Simulation summary

sodium silver bromide (Na₃Ag₂Br₅) (I4/mmm, No. 139) | r²SCAN+rVV10 | V/N: 24.6 Å3/atom
Cl₉PSe (Ima2, No. 46) | r²SCAN+rVV10 | V/N: 25.9 Å3/atom
MnO₆SbSr₂ (I4/m, No. 87) | r²SCAN+U | V/N: 12.5 Å3/atom
Ag₃Br₄H (P2₁, No. 4) | r²SCAN+rVV10 | V/N: 24.2 Å3/atom
Ge₂PaTe₆Tl₃ (C2/m, No. 12) | r²SCAN+rVV10 | V/N: 32.6 Å3/atom
Zr-Ni-Ga compound Zr₃Ni₈Ga (R3m, No. 160) | r²SCAN | V/N: 13.3 Å3/atom
Ag₅Ge₂O₆ (P3̄1m, No. 162) | r²SCAN | V/N: 12.5 Å3/atom
BrCd₃I₂P (Pm, No. 6) | r²SCAN+rVV10 | V/N: 34.1 Å3/atom
trigonal Bi₂Ge₂Te₅ | r²SCAN+rVV10 | V/N: 31.3 Å3/atom
Sc-Ni-Rh-In compound Sc₂NiRhIn₄ (Amm2, No. 38) | r²SCAN | V/N: 19.6 Å3/atom
strontium manganese iridium germanide (SrMnIrGe₂) (I4̄m2, No. 119) | r²SCAN | V/N: 19.2 Å3/atom
NiPdIrO6 (P-31c) | r²SCAN+U | V/N: 10.6 Å3/atom
chromium tin sulfide (Cr₃SnS₈) (R3̄m, No. 166) | r²SCAN | V/N: 19.9 Å3/atom
magnesium rhodium germanide (MgRh₂Ge) (Fm3̄m, No. 225) | r²SCAN | V/N: 13.8 Å3/atom
francium thallium chromium fluoride (Fr₂TlCrF₆) (Fm3̄m, No. 225) | r²SCAN+U | V/N: 19.8 Å3/atom
zinc vanadium chloride (ZnV₂Cl₆) (C2/m, No. 12) | r²SCAN+U+rVV10 | V/N: 21.4 Å3/atom
As₂Ni₇P₂Si (I4/mmm, No. 139) | r²SCAN | V/N: 13.2 Å3/atom
potassium neodymium samarium oxide (K₃NdSm₂O₆) (C2/m, No. 12) | r²SCAN | V/N: 17.3 Å3/atom
CsRbTl2Br4 (P2/m) | r²SCAN+rVV10 | V/N: 39.7 Å3/atom
strontium arsenide (Sr₅As₂) (C2/c, No. 15) | r²SCAN+rVV10 | V/N: 36.5 Å3/atom
Ca-Au compound Ca₃Au (Pnma, No. 62) | r²SCAN | V/N: 32.9 Å3/atom [experiment: volume = 33.03 Å³/atom (diffraction)]
Th-Mg-Zn compound ThMgZn (P6̄2m, No. 189) | r²SCAN | V/N: 23.7 Å3/atom
Co-Ni compound Co₄Ni₅ (I4/m, No. 87) | r²SCAN | V/N: 10.7 Å3/atom
barium palladium zinc antimonide (BaPdZnSb₂) (P4/nmm, No. 129) | r²SCAN+rVV10 | V/N: 24.9 Å3/atom
nickel zirconium nitride (NiZr₆N₃) (P2₁/m, No. 11) | r²SCAN | V/N: 15.5 Å3/atom
rubidium cadmium arsenide (Rb₂Cd₅As₄) (Cmcm, No. 63) | r²SCAN+rVV10 | V/N: 26.7 Å3/atom [experiment: volume = 26.81 Å³/atom (200 K, diffraction)]
lithium silver plutonium oxide (Li₂Ag₃PuO₆) (C2/m, No. 12) | r²SCAN | V/N: 12.8 Å3/atom
Mg-Zn-Sn compound Mg₃Zn₂Sn (P4/mmm, No. 123) | r²SCAN | V/N: 19.4 Å3/atom
lanthanum iridium gold germanide (La₂Ir₄AuGe₃) (P4̄m2, No. 115) | r²SCAN | V/N: 19.1 Å3/atom
lanthanum cobalt bromide (La₂Co₂Br) (P6̄m2, No. 187) | r²SCAN | V/N: 24.9 Å3/atom
C28H16Cd2N4O8 (P-1) | r²SCAN+rVV10 | V/N: 10.2 Å3/atom
scandium titanium phosphide (Sc₃TiP₄) (Cmmm, No. 65) | r²SCAN | V/N: 17.8 Å3/atom